Calculated properties

| Crystal | Space group | Case | Functional | Result | experimental value |
|---|---|---|---|---|---|
| kesterite Ag<sub>2</sub>ZnSnTe<sub>4</sub> | - | biaxially strained by +0.75% in the (001) plane | r2SCAN+SOC | theoretical lowest direct bandgap 0.224 eV | - |
| BaTa<sub>2</sub>As<sub>2</sub>O<sub>11</sub> | R-3m | biaxially strained by +1.2% in the (11-20) plane | CAM-B3LYP | theoretical lowest direct bandgap 7.550 eV | - |
| SICl | P1 | at the lattice parameters of SeICl | HSE06+D3 | theoretical lowest direct bandgap 2.630 eV | - |
| rocksalt cadmium sulphide | Fm-3m | - | hybrid DFT (HSE06) | theoretical lowest direct bandgap 2.775 eV | CdS (P63mc): band gap = 2.42 eV |
| SnBrI3 | P21 | at 2 GPa | EV93 | theoretical lowest direct bandgap 1.478 eV | - |
| Na2PbOTe | P4/mmm | - | hybrid DFT (HSE06) | theoretical lowest direct bandgap 0.466 eV; median photon energy of the optical transitions 2.913 eV | - |
| CuGaSnSe<sub>4</sub> | I-4 | at the lattice parameters of CuAlSnSe<sub>4</sub> | hybrid DFT (HSE06) | theoretical lowest direct bandgap 1.585 eV | - |
| GeS2 | I-42d | +2.4% biaxial strain in the (110) plane, other dimensions held | HISS | theoretical lowest direct bandgap 4.520 eV; strain-induced change in total energy 5.477 meV/atom; half-trace of the in-plane stress tensor (compression negative) 1.455 GPa | - |